Simulation summary

crystal, space group, system, theory, remark, result, experiment
TiTe4, P4/mcc, -, GGA-PBEsol, without LO-TO splitting, highest-frequency Γ mode without LO–TO splitting 284 1/cm, -
Nb2AuC, "R-3m, no. 166", "cadmium substituting for gold, 1 in 7", HSE06, -, DOS within ~0.4 eV of EF 0.432 states/eV per atom, -
BaPtZnIn(11-20), "R3m, no. 160", 9.0 Å film, GGA-PBEsol, -, surface energy γ 0.77 J/m^2, -
Ti5Nb3C4, "Cm, no. 8", -, HSE06, -, DOS within ~0.4 eV of EF 0.431 states/eV per atom, -
MnNbO4(100), "I-4m2, no. 119", 7.8 Å film, GGA-PBEsol, -, surface energy γ 0.60 J/m^2, -
RuPdGaAl, Pmmm, "neutral Pd vacancy, 32-atom cell, from the pure elements", HSE06, doubtful: it includes the strain energy of another functional's geometry, E_form 1.86 eV, -
Pb4SSe3, "Pmm2, no. 25", "indium substituting for lead (site 3 of 3), 6.25% In", HSE06, -, theoretical energy separation between the highest filled and lowest empty states 0.000 eV, -
In7P2As3Sb2, "Cm, no. 8", -, GGA-PBEsol, -, theoretical energy separation between the highest filled and lowest empty states 0.000 eV, -
Ba6RhSb2, "P31m, no. 157", "neutral antimony-site vacancy, 27-atom cell", GGA-PBEsol, -, mean outward relaxation of the nearest neighbours around the defect 0.062 Å; max. displacement of host atoms 0.147 Å, -
AgAlO2, Pna21, "P substituting for O (3-fold site), 1 in 16", GGA-PBEsol, doubtful, theoretical max. energy gap near EF 0.231 eV, undoped AgAlO2 (Pna21): band gap = 2.8 eV (powder)
K2VCl3F(010), "Immm, no. 71", 9.8 Å film, PBEsol+DMFT, not the ground state, largest long-lived d-shell local moment in the paramagnetic state 2.967 Bohr magnetons; maximum instantaneous local moment of a d shell 3.020 Bohr magnetons, -
Rb2Na2ThO4, "C2/m, no. 12", "lead substituting for sodium, 1 in 6", mBEEF, doubtful: it includes the strain energy of another functional's geometry, energy of substitution 1.79 eV, -
FePd2O6, "P-31m, no. 162", "isolated sheet, 1 layer", r²SCAN, -, maximum local spin moment 3.434 Bohr magnetons, -
La5In3O, "Fmmm, no. 69", "germanium substituting for indium (9-fold site), 1 in 12", MVS, "doubtful: the average over energy may be far from the value at the Fermi level itself, and can even change the other way", DOS within ~0.4 eV of EF 0.717 states/eV per atom, -
Ba2OsH6(111), "Fm-3m, no. 225", 13.8 Å film, MACE-MPA-0 (machine-learned potential), -, surface energy γ 0.36 J/m^2, -
Mg2Zn3S3Te2, "R3m, no. 160", -, HSEsol, -, theoretical band gap 1.45 eV, -